With DFT (PBE), we obtain for Ti3SiO8 (C2/m) a hole effective mass (harmonic mean over directions) of 2.193 m_e. With r2SCAN meta-GGA, we obtain for SrWO4 (I4_1/a) (pressure: 6 GPa) (remark: doubtful) an electron band mass of 3.43 m_e. With DFT (PBEsol), we obtain for AlF3 (Pm-3m) (remark: doubtful) a hole effective mass (harmonic mean over directions) of 2.625 m_e. With DFT (PBE), we obtain for LuSi2NbO8 (I-4m2) (-3% (001) biaxial strain) a cell volume per atom of 11 Å3/atom. Calculations on TiO2-II with PET-OMat-S (machine-learned potential) yield a cell volume per atom of 11 Å3/atom. As measured, TiO2 (P42/mnm) has a volume of 10.39 Å³/atom (diffraction). With HSE03, we obtain for Y2ScAlN4 (P2/m) a calculated minimum direct band gap of 1.072 eV. Calculations on demicheleite-(Br) (BiSBr) (-2% (010) biaxial strain) with r2SCAN+D4 yield an electron band mass of 0.42 m_e. With MACE-MPA-0 (machine-learned potential), we obtain for Co3Cu3Al2 (Fmmm) a bulk modulus K of 152 GPa. With vdW-DF2, we obtain for VOCl (Pmmn) (-2.4% biaxial strain in the (001) plane) a calculated E_gap of 0.0 eV. As measured, unstrained VOCl (orthorhombic layered oxyhalide (FeOCl type), Pmmn) has a band gap of 2.0 eV (optical absorption). Calculations on PtNiGe2 (Pmc2_1) (+1% [001] uniaxial strain) with DFT (PBE) yield an electronic density of states near the Fermi level (within about 0.2 eV) of 0.303 states/eV per atom, a strain energy of 0.587 meV/atom and a uniaxial tensile stress (negative in compression) of 1.177 GPa. With DFT (PBE), we obtain for Sn3GeSi2N8 (Pm) (+2% (100) biaxial strain) a calculated minimum direct band gap of 0.942 eV. Calculations on NaAgClBr (R3m) with PET-OMat-S (machine-learned potential) yield a bulk modulus K of 27 GPa. Calculations on Pt5Pd2NiSi8 (Pm) with DFT (PBE) yield a calculated E_gap of 0.0 eV. With DFT (PBEsol), we obtain for BaCd2CSe (P3m1) (-1% (0001) biaxial strain) a cell volume per atom of 23 Å3/atom. With PET-OMat-S (machine-learned potential), we obtain for PrBi2O4I (P4/mmm) (pressure: 12 GPa) a cell volume per atom of 17 Å3/atom. Experiment gives PrBi2O4I (P4/mmm) at ambient pressure a volume of 18.94 Å³/atom (diffraction). With rev-vdW-DF2, we obtain for rhombohedral Ni3S2 (-1.5% (0001) biaxial strain) an electronic density of states near the Fermi level (within about 0.2 eV) of 0.404 states/eV per atom, a strain energy of 5.854 meV/atom and a half-trace of the in-plane stress tensor (compression negative) of -4.694 GPa.